DFT results

Calculations on K2NiF4-type strontium orthotitanate with DFT (r2SCAN) yield a mean atomic volume of 13.6 Å^3/atom. In experiments on it, the volume is 13.58 Å³/atom (diffraction).

With DFT (LDA), we obtain for Al12Ti (Im-3) a mean atomic volume of 16.3 Å^3/atom.

With r2SCAN+rVV10, we obtain for InCrSe3 (Cmc2_1) a mean atomic volume of 23.8 Å^3/atom.

With DFT (r2SCAN), we obtain for PdZr2Ge2 (P4/mbm) a mean atomic volume of 17.9 Å^3/atom.

With PET-MAD-S 1.6+D3(BJ) (machine-learned potential), we obtain for Ag2SrTe2 (I4/mmm) a mean atomic volume of 27.2 Å^3/atom.

Calculations on Ti2PdSi2 (P4/mbm) with DFT-PBEsol yield a mean atomic volume of 14.5 Å^3/atom.

Calculations on Ga3Al3In2P6Sb2 (Cm) with DFT (r2SCAN) yield a mean atomic volume of 23.8 Å^3/atom.

With DFT (r2SCAN), we obtain for GaInN2 (Pmc2_1) a mean atomic volume of 13.3 Å^3/atom.

With hybrid DFT (HSE06), we obtain for Al6NiCuRh4 (C2/m) a mean atomic volume of 13.0 Å^3/atom.

Calculations on IrCoTi2As2 (P-4m2) with DFT-PBEsol yield a mean atomic volume of 15.6 Å^3/atom.

Calculations on Cd2SSe (I-42d) with DFT-PBEsol yield a mean atomic volume of 26.5 Å^3/atom.

With DFT (r2SCAN), we obtain for CoIn4 (Pm-3m) a mean atomic volume of 24.3 Å^3/atom.

With PET-OMat-S (machine-learned potential), we obtain for Ga5Co6Fe (Cmmm) a mean atomic volume of 11.9 Å^3/atom.

With DFT (LDA), we obtain for SnO2 (stannic oxide) (P4_2/nmc) a mean atomic volume of 11.1 Å^3/atom. As measured, SnO2 (P42/mnm) has a volume of 11.92 Å³/atom (diffraction).

With GAM, we obtain for Ag2Pd2CaSr (Imm2) a mean atomic volume of 23.5 Å^3/atom.

With DFT (r2SCAN), we obtain for MoGe (P2_13) a mean atomic volume of 15.4 Å^3/atom.

Calculations on Ba4PdRh7Cd4 (Cm) with DFT-PBEsol yield a mean atomic volume of 24.8 Å^3/atom.

With PET-OMat-S+D3(BJ) (machine-learned potential), we obtain for Li2HCl (R-3m) a mean atomic volume of 12.3 Å^3/atom.

With DFT (r2SCAN), we obtain for Zn5MnZrHf5 (Imm2) a mean atomic volume of 17.4 Å^3/atom.

With DFT (LDA), we obtain for ZnSn2O3 (Pmn2_1) a mean atomic volume of 17.4 Å^3/atom.

With PET-MAD-S 1.6 (machine-learned potential), we obtain for BiCuBa (P-6m2) a mean atomic volume of 30.8 Å^3/atom. Measurements on BiCuBa (P63/mmc) find a volume of 30.43 Å³/atom (diffraction).

Calculations on Sc5SiSe5 (C2/m) with DFT-PBEsol yield a mean atomic volume of 21.2 Å^3/atom.

Calculations on Ni3CoFe12 (Pm-3m) with EAM (force field) yield a mean atomic volume of 11.6 Å^3/atom.

Calculations on TaSe2 (P-6m2) with rVV10 yield a mean atomic volume of 22.8 Å^3/atom. Measurements on TaSe2 (P63/mmc) find a volume of 21.75 Å³/atom (diffraction).

Calculations on NiMnBaP2 (I-4m2) with MACE-MPA-0 (machine-learned potential) yield a mean atomic volume of 18.6 Å^3/atom.

With DFT-PBEsol, we obtain for AuZr2C (Cmcm) a mean atomic volume of 16.2 Å^3/atom.

With r2SCAN+SOC, we obtain for CdZr (P4/nmm) a mean atomic volume of 21.8 Å^3/atom.

Calculations on AgW5 (Cmmm) with DFT (r2SCAN) yield a mean atomic volume of 16.2 Å^3/atom.

Calculations on InSc2YN4 (Imma) with DFT (r2SCAN) yield a mean atomic volume of 12.6 Å^3/atom.

Calculations on AgPdLaMg (R3m) with DFT-PBEsol yield a mean atomic volume of 22.1 Å^3/atom.

With PET-MAD-S 1.6 (machine-learned potential), we obtain for Sc5SiSe3S (Cm) a mean atomic volume of 20.0 Å^3/atom.

With PET-OMAD-S (machine-learned potential), we obtain for BaMg2CuIn (Fmm2) a mean atomic volume of 26.1 Å^3/atom.